Calculated properties

We ran DFT-HSE06 on cesium hexafluororhenate(IV) (Cs2ReF6) (space group #164) and found that its calculated electronic band gap is 4.15 eV.
When LiSr2SiO4F (space group P21/m) is calculated with DFT-r2SCAN, the calculated electronic band gap is 5.79 eV.
When CeHgV2O8 (space group #119) is calculated with DFT-HSE06, the calculated electronic band gap is 3.17 eV.
When aluminum nitride (AlN) (space group #225) is calculated with DFT-HSE06, the calculated electronic band gap is 6.14 eV. In the lab, AlN (adamantine, P63mc) shows a band gap of 6.2 eV (300 K).
We ran GW (G0W0@HSE06) on Sr4N2IBr (space group #166) and found that its calculated electronic band gap is 3.42 eV.
We ran DFT-HSE06 on sulvanite-type copper tantalum selenide and found that its calculated electronic band gap is 2.47 eV. As measured, it has a band gap of 2.43 eV (powder, optical absorption).
We ran HSE06+D3 on MoKrI3 (space group #194) and found that its calculated electronic band gap is 2.55 eV.
When TmAgTe2 (space group #122) is calculated with r²SCAN+rVV10 (remark: 4f levels left out), the calculated electronic band gap is 1.95 eV.
When RbBi2BrF6 (space group #12) is calculated with DD-r²SCANH with spin-orbit coupling, the calculated electronic band gap is 5.42 eV.
When K3MnO3 (space group #14) is calculated with r²SCAN+U, the calculated electronic band gap is 2.15 eV.
When Cs7GdO5 (space group #216) is calculated with DFT-PBE, the calculated electronic band gap is 0.26 eV.
When ThNiP2 (space group P21/m) is calculated with DFT-r2SCAN, the calculated electronic band gap is 0.00 eV.
When dicobalt boride (Co2B) (space group #70) is calculated with DFT-r2SCAN, the calculated electronic band gap is 0.00 eV. In experiments on Co2B (I4/mcm), the band gap is 0 eV (a metal, no gap).
We ran DFT-HSE06 on LaF3 (space group P63/mmc) and found that its calculated electronic band gap is 9.48 eV. In the lab, LaF3 (P-3c1) shows a band gap of 9.7 eV.
We ran DFT-r2SCAN on KLaCrOsO6 (space group #216) and found that its calculated electronic band gap is 0.93 eV.
We ran r²SCAN+rVV10 on SrO (space group Pm-3m) and found that its calculated electronic band gap is 3.28 eV. Experimentally, SrO (Fm-3m) has a band gap of 5.8 eV.
We ran DFT-HSE06 on AlB3O6 (space group Imm2) and found that its calculated electronic band gap is 6.73 eV.
We ran evGW0 on Rb2ZrBr6 (space group #225) and found that its calculated electronic band gap is 5.49 eV.
We ran DFT-HSE06 on Lu2Ti2O5Se2 (space group #65) and found that its calculated electronic band gap is 1.45 eV.
We ran DFT-HSE06 on PdBrF (space group P3m1) and found that its calculated electronic band gap is 2.31 eV.
We ran r²SCAN+U on Li2MnTiO4 (space group #119) and found that its calculated electronic band gap is 0.56 eV.
When orthorhombic lanthanum rhodate is calculated with DFT-r2SCAN, the calculated electronic band gap is 0.84 eV. Measurements on it find a band gap of 1.6 eV.
When ScVCl2F4 (space group P1) is calculated with r²SCANh, the calculated electronic band gap is 2.43 eV.
We ran DFT-r2SCAN on FeSbO3 (space group #46) and found that its calculated electronic band gap is 1.88 eV.